First-principles data

Task: estimate the PBE result for ZnCd5S5Se (P3m1, trigonal) (under 0.5 GPa pressure) (remark: without LO-TO splitting).
Answer: top zone-centre optical mode 288 cm^-1

Task: estimate the MACE-MPA-0 (machine-learned potential) result for lanthanum ruthenium silicide (LaRu3Si2) (P6/mmm, hexagonal) (uniaxial strain ε = -3% along [0001]) (remark: without LO-TO splitting).
Answer: top zone-centre optical mode 391 cm^-1

Task: estimate the PET-MAD-S 1.6 (machine-learned potential) result for Ba3ZnP2S (P4/mmm) (at 1.5 GPa) (remark: without LO-TO splitting).
Answer: top zone-centre optical mode 424 cm^-1

In the lab, InN (F-43m) shows a highest zone-centre phonon of 457 cm⁻¹ (film, Raman scattering).
Task: estimate the MACE-MPA-0 (machine-learned potential) result for rock-salt InN (Fm-3m) (-1.5% biaxial strain in the (001) plane) (remark: without LO-TO splitting).
Answer: top zone-centre optical mode 273 cm^-1

As measured, unstrained Ge3N4 (Fd-3m) has a highest zone-centre phonon of 854 cm⁻¹ (polycrystal, Raman).
Task: estimate the MACE-MPA-0 (machine-learned potential) result for Ge3N4 (I-43d) (on the lattice of Zr3N4) (remark: without LO-TO splitting).
Answer: top zone-centre optical mode 850 cm^-1

Q: What does PBEsol give for indium gold telluride (InAuTe) (P63/mmc, hexagonal) (remark: without LO-TO splitting)?
A: The top zone-centre optical mode is 139 cm^-1.

Q: What does PBE give for Pd3Ir (Pm-3m) (remark: without LO-TO splitting)?
A: The top zone-centre optical mode is 217 cm^-1.

Experimentally, C (Fd-3m) has a highest zone-centre phonon of 1332 cm⁻¹ (diamond, single crystal, T2g, Raman).
Task: estimate the r2SCAN+D3(BJ) result for cubic diamond (C) (remark: without LO-TO splitting).
Answer: top zone-centre optical mode 1331 cm^-1

Q: What does PBEsol give for InOF (Fddd, orthorhombic) (remark: without LO-TO splitting)?
A: The top zone-centre optical mode is 592 cm^-1.

Q: What does PET-MAD-S 1.6 (machine-learned potential) give for Ti6IrAu (Pm-3) (remark: without LO-TO splitting)?
A: The top zone-centre optical mode is 296 cm^-1.

Q: What does EAM (force field) give for CoCu3Al3 intermetallic (R3m, rhombohedral) (remark: doubtful: it relaxed to a cell whose proportions differ from the given one's by over 8%; without LO-TO splitting)?
A: The top zone-centre optical mode is 290 cm^-1.

Q: What does MACE-MPA-0 (machine-learned potential) give for LuNbO4 (Pmc21) (remark: without LO-TO splitting)?
A: The top zone-centre optical mode is 710 cm^-1.

Q: What does PBE give for magnesium cadmium zinc telluride (MgCd2ZnTe4) (Cm, monoclinic) (remark: without LO-TO splitting)?
A: The top zone-centre optical mode is 253 cm^-1.

Q: What does MACE-MPA-0 (machine-learned potential) give for Ga3Sn intermetallic (Cm, monoclinic) (remark: without LO-TO splitting)?
A: The top zone-centre optical mode is 185 cm^-1.

Task: estimate the PET-MAD-S 1.6 (machine-learned potential) result for Ca2YTaF12 (C222) (remark: without LO-TO splitting).
Answer: top zone-centre optical mode 648 cm^-1

Q: What does PET-OMat-S (machine-learned potential) give for Bi2CoGeO6 (R3, rhombohedral) (remark: without LO-TO splitting)?
A: The top zone-centre optical mode is 613 cm^-1.